Calculated properties

With PET-MAD-S 1.6 (machine-learned potential), we obtain for cubic Al$_{3}$Te$_{4}$ in Fd$\bar{3}$m a formation energy of -0.44 eV/atom. With PBEsol, we obtain for trigonal Ag$_{2}$Au$_{3}$Pt$_{4}$Sn$_{3}$ in P$\bar{3}$m1 (at 6 GPa) a volume of 16.8 Å³/atom. Calculations on tetragonal N$_{5}$Nb$_{3}$Zr$_{2}$ in I4/mmm with PET-OMat-S (machine-learned potential) yield an elastic constant C44 of 60.14 GPa, a Poisson's ratio (Hill average) of 0.331, a longitudinal speed of sound in a polycrystal of 7.227 km/s, a transverse speed of sound in a polycrystal of 3.636 km/s and an elastic Debye temperature of 537.7 K. Calculations on trigonal MoS$_{3}$SeW in P3m1 with PBE+D3(BJ) yield a volume of 17.9 Å³/atom. Calculations on orthorhombic CoCu in Pmm2 with PBE (remark: doubtful: it includes the strain energy of another functional's geometry) yield a formation energy of 0.17 eV/atom. Calculations on orthorhombic GeSiTaZr in Pmm2 (at 4 GPa) with PBE yield a density of states within about 0.2 eV of the Fermi level of 0.432 states/eV per atom. Calculations on half-Heusler GeHfPt with GW (G0W0 from PBE) yield a calculated smallest direct gap of 1.709 eV. With PBEsol, we obtain for MoMnAl in I4mm a calculated band gap of 0.00 eV. Calculations on trigonal Bi$_{2}$Se in P$\bar{3}$m1 (+1.2% biaxial strain in the (10-10) plane) with PBEsol yield a density of states within about 0.4 eV of the Fermi level of 0.426 states/eV per atom, an energy relative to the unstrained cell of 1.588 meV/atom and a mean in-plane stress, positive in tension of 0.704 GPa. Calculations on monoclinic barium bismuthate in C2/m (+1% biaxial strain in the (100) plane) with r2SCAN+D4 yield a volume of 16.8 Å³/atom. Experiment gives unstrained BaBiO3 (C2/m) a volume of 16.51 Å³/atom (diffraction). Calculations on cubic HfO$_{6}$Sr$_{2}$Zr in Fm$\bar{3}$m (at 5 GPa) with LDA yield a volume of 13.3 Å³/atom. Calculations on tetragonal tantalum pentoxide in I4/mmm (at 1.5 GPa) with PET-OMAD-S (machine-learned potential) yield a volume of 18.6 Å³/atom. Experimentally, Ta2O5 (Pmmm) at ambient pressure has a volume of 12.73 Å³/atom (diffraction). Calculations on orthorhombic Hg$_{2}$Mg$_{5}$SeTe$_{6}$ in Imm2 with PBE+D4 yield a hole mass (harmonic mean over directions) of 0.477 m_e. Calculations on trigonal Mo$_{2}$Se$_{7}$TeW$_{2}$ in P3m1 (+1% biaxial strain in the (0001) plane) with SevenNet-0+D3(BJ) (machine-learned potential) yield an energy relative to the unstrained cell of 2.716 meV/atom and a mean in-plane stress, positive in tension of 2.051 GPa. With TPSS, we obtain for corundum-type Mg$_{4}$O$_{9}$Ta$_{2}$ in P$\bar{3}$c1 a volume of 10.9 Å³/atom. Measurements on it find a volume of 10.82 Å³/atom (diffraction). Calculations on SnCuO2 in P4mm (on the lattice of SnCdO2) with r2SCAN+D3(BJ) yield a mean distance to the nearest neighbour of 2.036 Å and a mean distance from the Cu site to its 4 nearest neighbours of 1.967 Å.